Calculated properties

BaAl2As2 (space group P21/c, no. 14) was studied in LDA, where its shear modulus equals 27 GPa and its Young's modulus equals 68 GPa.

MgRhCuCdSb2 (space group Cc, no. 9) was studied in r2SCAN+rVV10, where its volume equals 20 Å³ per atom.

Within r2SCAN, Na14Li (1 1 1) (space group P42/mnm, no. 136) is found to have a surface energy of 0.2 J/m².

Within r2SCAN+U, Mg3CdV4F16 (space group Imm2, no. 44) is found to have a density of 3.92 g/cm³ and an energy above competing phases of 21 meV/atom.

YAgTe2 (space group P-421m, no. 113) was studied in r2SCAN+rVV10, where its density equals 6.40 g/cm³, its energy above competing phases equals 2 meV/atom and its cohesive energy equals 4.21 eV/atom. Measurements on YAgTe2 (P-421m) find a density of 6.45 g/cm³ (tetragonal, AgGdTe2 type, X-ray).

Within r2SCAN, TaMnCo2 (space group Fm-3m, no. 225) is found to have a calculated band gap of 0.0 eV.

CoIn2S4 thiospinel was studied in r2SCAN+rVV10, where its density equals 4.73 g/cm³, its energy above competing phases equals 11 meV/atom and its cohesive energy equals 3.91 eV/atom. When it is measured, the density is 4.726 g/cm³ (spinel, X-ray density).

Within HSE06+D3, Mg7Ga8SiSe12S8 (space group P3m1, no. 156) is found to have a calculated band gap of 0.4 eV.

Within G0W0 from r2SCAN, β-trisilicon tetranitride is found to have a calculated band gap by G0W0 of 6.76 eV. Measurements on Si3N4 (Fd-3m) find a band gap of 4.85 eV (powder, soft X-ray emission and absorption).

CaPdGe3 (space group Pm-3n, no. 223) was studied in PBEsol, where its formation energy equals -0.5 eV per atom.

CaF2 (calcium difluoride) (space group P42/mnm, no. 136) was studied in HSE06, where its magnetic moment equals 0.0 μB per atom.

Li3Cd2Zn2NbS8 (space group P-4, no. 81) was studied in r2SCAN, where its volume equals 22 Å³ per atom.

BeGeP2 (1 1 0) (space group I-42d, no. 122) (slab: large) was studied in the study of adsorption in HSE06+D4 (starting from r2SCAN's structures), where its adsorption energy of CO by HSE06+D4 equals -0.84 eV.

KZr4N5 (space group R-3m, no. 166) was studied in r2SCAN+rVV10, where its shear modulus equals 103 GPa and its Young's modulus equals 259 GPa.

Ni2GeTc2TeO14 (space group P-31c, no. 163) was studied in r2SCAN+U+rVV10, where its largest atomic moment equals 1.71 μB, its magnetisation equals 0.00 T and its lead of parallel spins over the best other order equals -2 meV per magnetic atom.

Within r2SCAN, BaPa2O6 (space group P-31m, no. 162) is found to have an electronic permittivity by r2SCAN of 3.72.

Within LDA, Mo2FeB2 (space group P4/mbm) is found to have a largest atomic moment of 1.41 μB, a magnetisation of 0.38 T, a size of the spin polarisation at Fermi level of 46 % and a lead of parallel spins over the best other order of 7 meV per magnetic atom.

CsDyTe2 (10-17) (space group R-3m, no. 166) was studied in r2SCAN, where its surface energy equals 0.3 J/m².

The (001) surface of Ga2AlP3HCl (space group C2/m) was studied in band alignment in G0W0 (on r2SCAN's bands), where its ionisation energy by G0W0 equals 8.03 eV and its electron affinity by G0W0 at the most stable face equals 5.36 eV.

FeCoGa2 (space group P4/mmm) was studied in r2SCAN, where its bulk modulus equals 161 GPa.

Within the Bethe-Salpeter equation (on r2SCAN's bands), CuMg23Cd7GaO32 (space group P1, no. 1) is found to have a binding energy of the lowest singlet exciton by the Bethe-Salpeter equation of 0.483 eV and a height of the lowest singlet exciton above the lowest triplet of 56.3 meV.

Within r2SCAN, Y2NiSi3 (space group Fddd, no. 70) is found to have a mean energy of a set of vacancies of 2.35 eV.

Within r2SCAN, RbSc2Hf4B10O2 (space group P3m1, no. 156) is found to have a formation energy of -1.4 eV per atom.

BaMg2Bi2 (space group P-3m1, no. 164) was studied in r2SCAN+rVV10, where its shear modulus equals 25 GPa and its Young's modulus equals 61 GPa.